BaNi2P2O8 (space group R-3) by hybrid DFT (HSE06) (remark: not the ground state) -> theoretical widest gap near the Fermi level 5.188 eV, theoretical gap between filled and empty levels 5.188 eV, largest spin moment on one atom 1.733 μB; vs measured: ordered moment = 2 μB (for Ni, 4.2 K, neutron diffraction)
C6 Mn23 (space group Fm-3m), Ti substituting for Mn (Ti_Mn) (12-fold site), 1 out of 23 by DFT (r2SCAN) (remark: doubtful) -> density of states within about 0.4 eV of the Fermi level 0.760 states/eV per atom, spin polarisation near the Fermi level 12.90 %, net spin moment of the cell 29.21 μB, largest spin moment on one atom 3.481 μB
Ga2 Rh1 Ru1 (space group P4/mmm), Ag substituting for Rh (Ag_Rh), 1 out of 8 by DFT (r2SCAN) -> lattice constant a 4.228 Å, lattice constant c 3.040 Å, mean distance from the doped site to its 8 nearest neighbours 2.676 Å, change in volume per atom 1.010 %
Heusler NbNi2Sn, neutral vacancy on the Ni sublattice (V_Ni), supercell of 32 atoms by DFT (PBEsol) -> density of states within about 0.4 eV of the Fermi level 0.700 states/eV per atom
Cs2CaCd2Te4 (space group C2/m), neutral Cd interstitial, 36-atom cell, from the pure elements by DFT (PBEsol) (remark: doubtful: it relaxed to a cell whose proportions differ from the given one's by over 8%) -> formation energy 1.37 eV
Au1 C1 Ni3 (space group Pm-3m), Ga substituting for Au (Ga_Au), 1 out of 8 by DFT (PBEsol) (remark: doubtful) -> net spin moment of the cell 0.000 μB
Ir4 Ni1 Ru4 (space group I4/mmm), (001) surface plane, d_slab = 3.8 Å by hybrid DFT (HSE06) -> work function 5.17 eV
Mg1 O6 Si2 Sn1 (space group C2/c), (001) surface plane, d_slab = 10.3 Å by DFT (LDA) -> theoretical band gap 2.80 eV
Hf5C4N (space group C2/m), neutral Hf vacancy (next to 4 C and 2 N), 30-atom cell by HISS -> density of states within about 0.4 eV of the Fermi level 0.166 states/eV per atom
CdHg2ZnTe4 (space group P-42m), neutral Hg-on-Cd antisite, 32-atom cell, from the pure elements by MACE-MPA-0 (machine-learned potential) -> formation energy 0.60 eV
Cl6 Li1 Pb1 Rb1 (space group P312) by hybrid DFT (HSE06) -> lattice constant a 6.671 Å, lattice constant c 7.369 Å, density 2.995 g/cm³, mean distance to the nearest neighbour 2.629 Å, shortest distance between two atoms 2.535 Å
Ca3 Ir1 Pd1 Sr2 (space group P-1) by SOGGA11 -> density of states within about 0.4 eV of the Fermi level 0.497 states/eV per atom